First-principles data

| formula | symmetry | case | method | remark | result | experiment |
|---|---|---|---|---|---|---|
| Nb3Mo13 | Pm-3m | - | r2SCAN | - | net transport spin polarization along the majority-spin direction 0.00 %; minimum plasma frequency over all directions 6.79 eV; largest plasma energy ħω_p along any direction 6.79 eV; bulk resistivity times mean free path, ρ0λ 9.0 10⁻¹⁶ Ω m²; ρ0λ along the optimal transport axis 9.0 10⁻¹⁶ Ω m²; ρ0λ along the worst transport axis 9.0 10⁻¹⁶ Ω m² | - |
| Heusler LuCu2In(110) | Fm-3m, no. 225 | - | BEEF-vdW, on RPBE's structures | - | ΔE_OH* (BEEF-vdW) -1.67 eV; energy of adsorption Ead of chlorine at the BEEF-vdW level -2.28 eV; BEEF-vdW adsorption energy difference E_ads(Cl) − E_ads(OH) -0.62 eV | - |
| trigonal YHf2N3 | P-3m1, no. 164 | - | r2SCAN | - | K0 241 GPa | - |
| monoclinic Y5Ru2O12 | C2/m, no. 12 | - | r2SCAN | - | shear modulus μ 74 GPa; Young's modulus E 195 GPa | - |
| Fe6CoAl | P4/mmm | - | r2SCAN | - | ρ 7.37 g/cm³; energy relative to competing phases 23 meV/atom; energy of cohesion 4.68 eV atom⁻¹; DOS at the Fermi level 0.39 per eV per atom | - |
| β-diniobium carbide | - | - | r2SCAN | - | net magnetization 0.00 μB/atom | - |
| tetragonal CdBe4Te5 | I-4m2, no. 119 | Li_Be | the study of a defect (r2SCAN+rVV10, against HSE06's band edges) | - | dopant formation energy ΔEf at EF = E_VBM + Eg/2 -0.28 eV | - |
| monoclinic Ag16Zn8FeSn7Te8S24 | Cm, no. 8 | - | r2SCAN+rVV10 | the magnetic order is undecided | largest local moment 3.50 μ_B; spontaneous magnetization 0.03 T; magnitude of the spin polarisation P at the Fermi energy 43 %; FM stabilisation energy against the most favourable competing order 1 meV per magnetic atom | - |
| tetragonal MgHgSi2P4 | I-4, no. 82 | - | G0W0@r2SCAN | - | calculated QP gap at the G0W0 level 2.31 eV | - |
| orthorhombic magnesium orthoborate | Pnnm, no. 58 | - | a search for hops corrected in HSE06 (with a learned potential, which alone relaxed some or all structures) | - | energy barrier for interstitial hydrogen migration in three dimensions with the HSE06 hybrid functional 1.005 eV | - |
| orthorhombic ScPtSi | Pnma, no. 62 | - | PBEsol | - | K0 162 GPa | - |
| monoclinic Pd16B3(10-1) | C2/c, no. 15 | - | r2SCAN | - | γ_surf 1.67 J m-2 | - |
| orthorhombic LiBa3Ru2O9(001) | Cmcm, no. 63 | - | RPBE | - | adsorption energy of atomic hydrogen at the GGA-RPBE level -1.24 eV; CH3 adsorption energy (RPBE) 0.05 eV; RPBE ΔΔE_ads (H − CH3) -1.29 eV | - |
| monoclinic SrPbO2 | P2_1/m, no. 11 | - | the study of doping limits (r2SCAN+rVV10, against HSE06's band edges) | - | p-type Fermi-level pinning energy above the valence-band maximum 0.84 eV | - |
| cubic Zr3GeO8 | P-43m, no. 215 | - | r2SCAN | - | calculated bandgap 4.52 eV | - |
| cubic Co7Pt(111) | Fm-3m, no. 225 | slab: large | RPBE | - | adsorption energy of atomic hydrogen at the GGA-RPBE level -0.52 eV; adsorption energy of atomic sulfur at the GGA-RPBE level -1.861 eV; ΔE_H* − ΔE_S* (RPBE) 1.34 eV | - |
| rhombohedral Ba2PrTaO6 | R-3, no. 148 | - | HSE06 | 4f levels left out | calculated bandgap 5.07 eV | - |
| orthorhombic Ce5Zr3O16 | C222, no. 21 | - | r2SCAN+rVV10 | - | K0 170 GPa | - |
| trigonal CaCd2Sb2 | P-3m1, no. 164 | - | r2SCAN+rVV10 | - | atomic volume 28.4 A^3/atom | volume 28.44 Å³/atom (diffraction) |
| monoclinic La2Co(20-1) | C2/m, no. 12 | NSP calculation | r2SCAN+rVV10 | - | electron work function 2.91 eV | - |
| Hf4C2O | C2/m | (100) surface | the study of adsorption in HSE06+D4 (starting from r2SCAN's structures) | - | HSE06+D4 adsorption energy of hydrogen -1.61 eV | - |
| Cu2CdGeTe2Se2 | C2 | - | r2SCAN+rVV10 | - | flatness of the equilibrium crystal shape 1.16; surface area fraction of the dominant form on the equilibrium crystal shape 19 % | - |
| orthorhombic Ag8CoSn3Te4S8 | Fmm2, no. 42 | - | HSE06 | - | calculated bandgap 0.00 eV | - |
| triclinic CoPd15Se32 | P-1, no. 2 | - | r2SCAN | - | largest local moment 2.27 μ_B; spontaneous magnetization 0.03 T | - |